First-principles data

Formula, Symmetry, System, Functional, Remark, Result, experiment
3C-silicon carbide, -, -, HSE06, -, computed E_gap 2.22 eV, "band gap 2.36 eV (3C, 298 K)"
VTi₂MgLiC₂O₃, R3m, -, r²SCAN, -, bulk modulus B 174 GPa, -
LaCrO3, Pnma, -, r²SCAN, -, V/N 11.7 Å³/atom, volume 11.71 Å³/atom (diffraction)
Y₂NH₂, P3̄m1, -, "r²SCAN+D4, from the optical spectrum", -, "ωp,intra 3.72 eV", -
LiY2AlB8, Amm2, -, r²SCAN, -, decomposition energy (negative if stable) 48 meV/atom; N(EF) 0.15 per eV per atom, -
Li2La2Pr4Ga, I4/mmm, -, r²SCAN, -, shear elastic modulus 17 GPa; Young modulus 42 GPa, -
Au₄Nb, I4/m, -, r²SCAN, -, net magnetic moment μ 0.23 μB/atom, -
Fe₄YLu, F4̄3m, -, "phonons alone in PBEsol, with the spins held in order, at 300 K", relaxed again to a volume 9% smaller than its try's, "phonon-limited electrical resistivity at room temperature 24.25 μΩ·cm; electronic mean free path ℓ (300 K, phonon scattering only) 5.0 nm", -
NbSr₂O₄, I4/mmm, -, r²SCAN+rVV10, -, shear elastic modulus 71 GPa; Young modulus 183 GPa, -
CoVScB₆, Pbam, "(311) slab, NM calculation", r²SCAN, -, surface formation energy 2.43 J m⁻², -
VTl₂O₃, Pnma, -, r²SCAN+U, -, ΔHf -1.68 eV/atom, -
AlScF₆, R3̄, -, r²SCAN, -, bulk modulus B 21 GPa, -